Computed values

BaSrWAlO$_6$ (F$\bar{4}$3m, No. 216) by DFT (LDA) => volume 11.7 Å³/atom
gamma-P$_3$N$_5$, -2% uniaxial strain along [100] by DFT-PBEsol => volume 9.2 Å³/atom; vs measured: unstrained P3N5 (Imm2): volume 9.25 Å³/atom (diffraction)
PtTe (R-3m), +1.6% biaxial strain in the (0001) plane by HSE06+D3(BJ) => volume 21.5 Å³/atom; vs measured: unstrained PtTe (R-3m): volume 22.65 Å³/atom (diffraction)
Sc2CuAl (P4/mmm) by LAK => density of states within about 0.2 eV of the Fermi level 0.564 states/eV per atom, mean Fermi velocity 4.030 10⁵ m/s
Cd$_5$S$_2$Se$_3$ (R$\bar{3}$m, No. 166) by SevenNet-0 (machine-learned potential) => lowest optical phonon at the zone centre (negative if imaginary) 31.37 cm⁻¹
CrMn$_2$Pt intermetallic (P4/mmm, No. 123) by RPA@PBEsol (remark: doubtful: it includes the strain energy of another functional's geometry) => formation energy -0.22 eV/atom
Br₄Fr₂ISb (#107) by DFT-HSE06 (remark: without LO-TO splitting) => highest zone-center phonon frequency 201 cm-1
Rh$_3$Zn intermetallic (Pmmm, No. 47) by DFT-r2SCAN => electron-phonon coupling constant λ 0.353, electrons' mean free path at 300 K 5.172 nm
Zr2TaSiC4 (P3m1), +1.5% biaxial strain in the (11-20) plane by v2-sregTM => density of states within about 0.2 eV of the Fermi level 0.409 states/eV per atom
VNi$_3$ intermetallic (Fmmm, No. 69) by DFT-HSE06 => computed band gap 0.00 eV
In$_5$P$_4$As (I$\bar{4}$m2, No. 119) by DFT-PBEsol => formation energy -0.20 eV/atom
face-centered cubic Pd, +1.5% biaxial strain in the (111) plane by HISS => computed band gap 0.00 eV; vs measured: unstrained Pd (Fm-3m): band gap 0 eV (a metal, no gap)
Sb$_3$AsNb$_4$O$_{16}$ (P1, No. 1) by DFT-PBEsol => formation energy -2.13 eV/atom
YRuAl (P-6m2) by r2SCAN+SOC => density of states within about 0.2 eV of the Fermi level 0.594 states/eV per atom, mean Fermi velocity 5.019 10⁵ m/s
CsNaLiSb (cesium sodium lithium antimonide) (R3m, No. 160) by PET-OMAD-S+D3(BJ) (machine-learned potential) => lowest optical phonon at the zone centre (negative if imaginary) 55.45 cm⁻¹
ZrTi$_2$SSe$_5$ (Cm, No. 8) by r2SCAN+D3(BJ) => highest zone-centre vibration of the computed cell 322.8 cm⁻¹